First-principles data

Crystal & Symmetry & Method & Result & expt. \\
\hline
Ruddlesden–Popper KEuTiO$_{4}$ & P4/nmm, tetragonal & r2SCAN & net magnetic moment μ 0.9 μB per atom & - \\
BaBe2Si2O7 & C2 & HSE06 & calculated E$_{g}$^dir 7.94 eV & - \\
trigonal BeCO$_{3}$ & P3$_{1}$21, trigonal & HSE06 & calculated E$_{g}$^dir 8.17 eV & - \\
La2MgSi2 & P4/mbm & PBE & density ρ 4.70 g/cm³; ΔE vs. competing phases -61 meV atom⁻¹; cohesive energy 4.48 eV per atom; DOS at the Fermi level 0.43 per eV per atom & - \\
rhombohedral Mg$_{2}$GeO$_{3}$(TeO$_{3}$) & R$\bar{3}$, rhombohedral & r²SCAN+rVV10 & cell volume per atom 12 Å^3/atom & - \\
tetragonal AgScTe$_{2}$ & P$\bar{4}$2$_{1}$m, tetragonal & HSE06 & calculated E$_{g}$^dir 1.06 eV & - \\
rhombohedral RbScS$_{2}$ & R$\bar{3}$m, rhombohedral & the RPA on the volume (on PBEsol's orbitals) & RPA equilibrium volume 23.85 Å^3/atom & volume 23.98 Å³/atom (293 K, diffraction) \\
rhombohedral Li$_{3}$CaVN$_{3}$ & R$\bar{3}$, rhombohedral & r²SCAN+rVV10 & cell volume per atom 11 Å^3/atom & - \\
monoclinic CoVO(PO$_{4}$) & C2/c, monoclinic & r2SCAN & enthalpy of formation -2.2 eV per atom & - \\
hexagonal CuMo$_{3}$Se$_{3}$ & P6$_{3}$/m, hexagonal & r2SCAN & enthalpy of formation -0.4 eV per atom & - \\
monoclinic Na$_{2}$CuP$_{4}$O$_{12}$ & C2/c, monoclinic & r2SCAN & cell volume per atom 13 Å^3/atom & volume 12.63 Å³/atom (diffraction) \\
orthorhombic USeS & Pnma, orthorhombic & r2SCAN & density ρ 8.66 g/cm³; ΔE vs. competing phases -28 meV atom⁻¹; cohesive energy 5.38 eV per atom; DOS at the Fermi level 0.02 per eV per atom & - \\